First-principles data

PBE gives a (11-20)-oriented surface of Al2As2GaSb in #156 (t_film = 4.2 Å) a conduction band minimum below the vacuum level of 3.68 eV.
PBEsol predicts that a (11-20)-oriented surface of In2NP in #156 (t_film = 7.6 Å) has an IP of 5.26 eV.
PBEsol gives a (100)-oriented surface of NiSn8Zn in #21 (t_film = 6.5 Å) a vacuum work function of 4.03 eV.
PBEsol predicts that a neutral O vacancy (4-fold site) in Zr3TiO8 in I-42m (24-atom cell) (remark: doubtful: the result may have an error that comes from the set-up or the analysis) has an average displacement of first-nearest-neighbor atoms away from the defect site of -0.141 Å.
PBEsol gives Cu2Mg in #166 (with -1.5% equibiaxial strain applied parallel to (111)) a near-Fermi-level density of states (DOS, window half-width ≈ 0.4 eV) of 0.374 states/eV per atom.
PBEsol predicts that a neutral nitrogen monovacancy (site 6 of 6) in Al5GaN6 in #8 (36-atom host supercell) has a total spin moment per cell of 1 μB and a highest spin moment of any atom of 0.264 μB.
PET-MAD-S 1.6+D3(BJ) (machine-learned potential) gives a free-standing 2D crystal of SSeZr in #156 (thickness 1 layer) a cleavage energy of 0.35 J/m^2.
PBEsol gives a substitutional cobalt impurity at the nickel site (site 1 of 4) in Fe2MnNi9 in #123 (5.56% Co-doped) an a-axis lattice constant of 3.497 Å, a lattice parameter c of 10.47 Å, an average bond length at the dopant site (12 nearest neighbors) of 2.469 Å and an atomic volume change ΔΩ/Ω0 of -0.042 %.
LDA predicts that a (11-20)-oriented surface of ordered Sc0.5Al0.5N in #156 (t_film = 8.3 Å) has a conduction band minimum below the vacuum level of 2.46 eV.
When bulk InSe (P63/mmc) is measured, the band gap is 1.34 eV (12 K, photoluminescence). r2SCANh+D4 gives a free-standing 2D crystal of beta-indium monoselenide (N = 2 layers) a calculated band-gap energy of 1.98 eV.
r2SCAN predicts that a (010)-oriented surface of ordered NbAs0.5P0.5 in #44 (t_film = 11.9 Å) has a vacuum work function of 4.58 eV.
PBEsol gives a (11-20)-oriented surface of AlAsGaN in #156 (t_film = 5.4 Å) (remark: doubtful: it includes the strain energy of another functional's geometry) a surface energy σ of 0.54 J/m^2.
Experiment gives HfO2 (phase not stated) an electron affinity of 2.7 eV. PW91 predicts that a (100)-oriented surface of hafnium dioxide in #137 (t_film = 3.6 Å) has a conduction band minimum below the vacuum level of 2.22 eV.
MACE-MPA-0 (machine-learned potential) predicts that Pb substituting for Sb in Li3SbS3 in R-3 (1 in 4) has an energy of substitution of -0.16 eV.
LDA gives a substitutional cadmium impurity at the antimony site (next to 6 Se) in GeSb2Se2Te2 in #160 (1/8 substitution) (remark: doubtful: it includes the strain energy of another functional's geometry) an energy of substitution of -0.48 eV.
SevenNet-l3i5 (machine-learned potential) predicts that a neutral cesium-on-potassium antisite in ordered Cs0.5K0.5HF2 in #97 (in-plane strain: +1.6% biaxial, plane: (001), cell size: 32 atoms, μi = μi(pure element)) has a formation enthalpy of -0.16 eV.